r²SCAN gives InZr4Sc (space group #65) an average volume per atom of 23.0 Å3/atom.

optPBE-vdW gives Pd8SbP2 (space group #12) an average volume per atom of 16.0 Å3/atom.

r²SCAN predicts that ordered In0.75Ga0.25P (space group #166) (under 6 GPa pressure) has an average volume per atom of 18.6 Å3/atom.

r²SCAN predicts that Mg3HgZn4Se8 (space group P3m1) (-1% biaxial strain in the (0001) plane) has an average volume per atom of 24.5 Å3/atom.

HSE06+D3 gives C10H9N3 (space group #2) (under 2 GPa pressure) an average volume per atom of 8.8 Å3/atom. In experiments on C10H9N3 (P-1) at ambient pressure, the volume is 10.40 Å³/atom (200 K, diffraction).

r²SCAN predicts that ordered SnSi0.5Ge2.5C (space group #8) ((001) in-plane biaxial strain of -1%) has an average volume per atom of 19.4 Å3/atom.

SevenNet-0 (machine-learned potential) predicts that Fe4TiMg (space group #216) (uniaxially strained by +0.5% along [111]) has an average volume per atom of 12.9 Å3/atom.

r²SCAN gives SnPb7S6Se2 (space group #12) an average volume per atom of 27.1 Å3/atom.

MACE-MPA-0 (machine-learned potential) predicts that Ag3Ni4Co (space group #99) ((100) in-plane biaxial strain of -1.5%) has an average volume per atom of 13.5 Å3/atom.

r²SCAN gives ZnRu4Hf3 (space group #166) ((0001) in-plane biaxial strain of +3%) an average volume per atom of 16.5 Å3/atom.

r²SCAN gives ordered SrPt2Ga1.5Al0.5 (space group #115) (uniaxially strained by -1% along [001]) an average volume per atom of 19.5 Å3/atom.

r²SCAN gives K2TaCl6 (space group Fm-3m) (+0.5% biaxial strain in the (110) plane) an average volume per atom of 26.9 Å3/atom. Experiment gives unstrained K2TaCl6 (Fm-3m) a volume of 27.72 Å³/atom (293 K, diffraction).

PET-OMat-S+D3(BJ) (machine-learned potential) predicts that C2H6Cd (space group #14) (under 1 GPa pressure) has an average volume per atom of 9.3 Å3/atom. In the lab, C2H6Cd (P21/c) at ambient pressure shows a volume of 11.16 Å³/atom (150 K, diffraction).

r²SCAN predicts that ZnCu2SiSe4 (space group #31) (under 1.5 GPa pressure) has an average volume per atom of 20.7 Å3/atom.

rigid-ion Morse (force field) gives MgZnO2 (space group R-3m) an average volume per atom of 9.3 Å3/atom.

r²SCAN gives AlAg3Co4 (space group #8) (ferromagnetic configuration) an average volume per atom of 13.8 Å3/atom.

GGA-PBEsol predicts that W (space group #227) ((001) in-plane biaxial strain of +1.5%) has an average volume per atom of 16.4 Å3/atom. Measurements on unstrained W (Im-3m) find a volume of 15.85 Å³/atom (298 K, diffraction).

PET-OMat-S (machine-learned potential) predicts that NiPtCoFe (space group #10) has an average volume per atom of 12.5 Å3/atom.

MACE-MPA-0 (machine-learned potential) predicts that Ga2Co21B6 (space group #225) (under 4 GPa pressure) has an average volume per atom of 9.7 Å3/atom.

MACE-MPA-0 (machine-learned potential) predicts that InTi4O3 (space group #194) has an average volume per atom of 12.0 Å3/atom.

vdW-DF2 gives W2HfO8 (space group #164) an average volume per atom of 17.3 Å3/atom.

HSE06+D3(BJ) predicts that C28H26N4S4 (space group #2) (under 1.5 GPa pressure) has an average volume per atom of 9.3 Å3/atom. In experiments on C28H26N4S4 (P-1) at ambient pressure, the volume is 10.55 Å³/atom (133 K, diffraction).

GGA-PBEsol predicts that Sr2ZnPBi (space group #11) has an average volume per atom of 29.9 Å3/atom.

r²SCAN gives Sc4ZrAg (space group P4/mmm) (+0.8% biaxial strain in the (001) plane) an average volume per atom of 23.2 Å3/atom.

PET-OMat-S (machine-learned potential) predicts that MgAuSb (space group P63/mmc) has an average volume per atom of 23.7 Å3/atom.

rVV10 predicts that C6H8Cl2N2Ni (space group P2/c) has an average volume per atom of 10.8 Å3/atom.

GGA-PBEsol gives In2Au3Pd3 (space group #47) (uniaxially strained by -0.5% along [001]) an average volume per atom of 16.6 Å3/atom.

GGA-PBEsol predicts that ordered In0.5Ga0.5P0.5Sb0.5 (space group #47) has an average volume per atom of 21.1 Å3/atom.

PET-OMat-S (machine-learned potential) gives Ba2FeTaO6 (space group Fm-3m) (P4/mmm order with 100% unlike pairs) (remark: not the ground state) an average volume per atom of 13.8 Å3/atom.

r²SCAN gives HfZnO3 (space group #38) an average volume per atom of 16.9 Å3/atom.

BEEF-vdW predicts that ScHf3P4 (space group #156) has an average volume per atom of 18.2 Å3/atom.

GGA-PBEsol predicts that PtCr2WP (space group #123) has an average volume per atom of 15.1 Å3/atom.